First-principles data

Task: estimate the r2SCAN result for Pt3CoNb4Si4 in Pm, #6.
Answer: density of states within about 0.4 eV of the Fermi energy 0.526 states/eV per atom

Task: estimate the vdW-DF-cx result for PtPdY3La2 in P-1, #2 (+1.5% biaxial strain in the (001) plane, other dimensions held).
Answer: density of states within about 0.4 eV of the Fermi energy 1.240 states/eV per atom

Q: What does r²SCAN+D3(BJ) give for C14H12N2Te4 in P-1, #2 (at 2 GPa)?
A: The density of states within about 0.4 eV of the Fermi energy is 0.086 states/eV per atom.

Q: What does BEEF-vdW give for Sn3Co2 in C2/m, #12?
A: The density of states within about 0.4 eV of the Fermi energy is 0.662 states/eV per atom.

Q: What does PBEsol give for Y6As2SbBi3 in C2/m, #12 (at 4 GPa)?
A: The density of states within about 0.4 eV of the Fermi energy is 0.188 states/eV per atom.

Q: What does rVV10 give for NbZrSe3Te in Pm, #6 (+1.5% biaxial strain in the (001) plane)?
A: The density of states within about 0.4 eV of the Fermi energy is 0.577 states/eV per atom, the strain energy is 4.317 meV/atom and the average in-plane normal stress (+ tensile, − compressive) is 1.703 GPa.

Q: What does r2SCAN give for CoHfSi in Pnma, #62 (+1.2% biaxial strain in the (001) plane)?
A: The density of states within about 0.4 eV of the Fermi energy is 0.645 states/eV per atom, the strain energy is 3.932 meV/atom and the average in-plane normal stress (+ tensile, − compressive) is 3.706 GPa.

Task: estimate the r2SCAN result for Sn2InAu9 in P-6m2, #187.
Answer: density of states within about 0.4 eV of the Fermi energy 0.300 states/eV per atom

Q: What does HSE06 give for triiron tetraselenide in Fd-3m, #227 (remark: not the ground state)?
A: The density of states within about 0.4 eV of the Fermi energy is 0.264 states/eV per atom, the spin polarization near the Fermi level is 94.03 % and the largest atomic spin magnetic moment is 3.958 Bohr magnetons.
When Fe3Se4 (monoclinic Cr3S4 type, C2/m) is measured, the ordered moment is 2.89 μB (powder, for Fe, 4.2 K, neutron diffraction).

Q: What does r²SCAN+rVV10 give for SnSTe in Pm, #6 (Pm order with 43% unlike pairs) (remark: doubtful: a label or description may not fit the structure that was computed)?
A: The density of states within about 0.4 eV of the Fermi energy is 0.227 states/eV per atom and the ΔE relative to the Aem2 configuration is -40.41 meV/atom.

Task: estimate the r2SCAN result for Al6NbTi in Cmme, #67 (at 8 GPa).
Answer: density of states within about 0.4 eV of the Fermi energy 0.276 states/eV per atom

Task: estimate the HSE06+D3(BJ) result for TaSn3S2Se6 in P3m1.
Answer: density of states within about 0.4 eV of the Fermi energy 0.151 states/eV per atom

Q: What does PBEsol give for NiSbO4 in I41md, #109?
A: The density of states within about 0.4 eV of the Fermi energy is 0.284 states/eV per atom, the spin polarization near the Fermi level is -4.91 % and the largest atomic spin magnetic moment is 0.786 Bohr magnetons.

Q: What does r2SCAN give for Pb3Au2Zn2P4 in P-3m1 (+2.4% shear strain between [11-20] and [0001])?
A: The density of states within about 0.4 eV of the Fermi energy is 0.179 states/eV per atom, the strain energy is 1.186 meV/atom and the tangential stress is 0.724 GPa.

Task: estimate the SCAN+rVV10 result for americium phosphide in R-3m, #166 (remark: not the ground state).
Answer: density of states within about 0.4 eV of the Fermi energy 1.915 states/eV per atom and largest atomic spin magnetic moment 6.323 Bohr magnetons

Task: estimate the PBEsol result for Sc5Sb3S in P63/mcm, #193.
Answer: density of states within about 0.4 eV of the Fermi energy 0.702 states/eV per atom

Q: What does HSE06 give for Al12NiCo in P-1, #2 (+1.2% uniaxial strain along [001])?
A: The density of states within about 0.4 eV of the Fermi energy is 0.300 states/eV per atom.

Task: estimate the HSE06 result for Ga2Ir4Sr4SiGe in I4mm, #107.
Answer: density of states within about 0.4 eV of the Fermi energy 0.409 states/eV per atom

Task: estimate the GFN1-xTB (tight binding) result for Mo2TiPtSe8 in P2/m (at 2 GPa) (remark: doubtful: it relaxed to a cell whose proportions differ from the given one's by over 8%).
Answer: density of states within about 0.4 eV of the Fermi energy 1.102 states/eV per atom

Q: What does optB88-vdW give for Mo3VS7Se in Cm, #8 (-3% uniaxial strain along [001])?
A: The density of states within about 0.4 eV of the Fermi energy is 0.328 states/eV per atom.

Q: What does OFR2 give for Sb3AsS3 in R-3m, #166?
A: The density of states within about 0.4 eV of the Fermi energy is 0.098 states/eV per atom.

Q: What does OFR2 give for Ni3Se4 in Fd-3m (+0.5% biaxial strain in the (001) plane)?
A: The density of states within about 0.4 eV of the Fermi energy is 0.642 states/eV per atom.

Task: estimate the LDA result for TaB12 in Fm-3m.
Answer: density of states within about 0.4 eV of the Fermi energy 0.122 states/eV per atom

Q: What does LDA give for In2AsP in P4/mmm, #123?
A: The density of states within about 0.4 eV of the Fermi energy is 0.472 states/eV per atom.

Q: What does r2SCAN give for ZrMoSeTe3 in P3m1, #156 (+1.5% shear strain between [11-20] and [0001])?
A: The density of states within about 0.4 eV of the Fermi energy is 0.269 states/eV per atom.

Task: estimate the r2SCAN result for In8N3As4P in P3m1.
Answer: density of states within about 0.4 eV of the Fermi energy 0.102 states/eV per atom

Q: What does PBEsol give for Al3NiCuPt3 in I4mm, #107 (-2% biaxial strain in the (100) plane)?
A: The density of states within about 0.4 eV of the Fermi energy is 0.444 states/eV per atom, the strain energy is 9.525 meV/atom and the average in-plane normal stress (+ tensile, − compressive) is -5.257 GPa.

Q: What does r²SCAN+rVV10 give for NbZr2Hf2S10 in P3m1, #156 (at 2 GPa)?
A: The density of states within about 0.4 eV of the Fermi energy is 0.200 states/eV per atom.

Q: What does PBEsol give for Cu4Pd4La3 in Immm, #71?
A: The density of states within about 0.4 eV of the Fermi energy is 0.455 states/eV per atom.

Q: What does vdW-DF2 give for Sn3Hf2Se10 in C2/m, #12 (-0.75% biaxial strain in the (001) plane)?
A: The density of states within about 0.4 eV of the Fermi energy is 0.265 states/eV per atom.

Q: What does HISS give for CuCo2NbTi in Ama2, #40?
A: The density of states within about 0.4 eV of the Fermi energy is 0.431 states/eV per atom.

Q: What does r2SCAN give for RhIrSrO6 in P312, #149?
A: The density of states within about 0.4 eV of the Fermi energy is 0.533 states/eV per atom, the spin polarization near the Fermi level is 23.97 % and the largest atomic spin magnetic moment is 0.999 Bohr magnetons.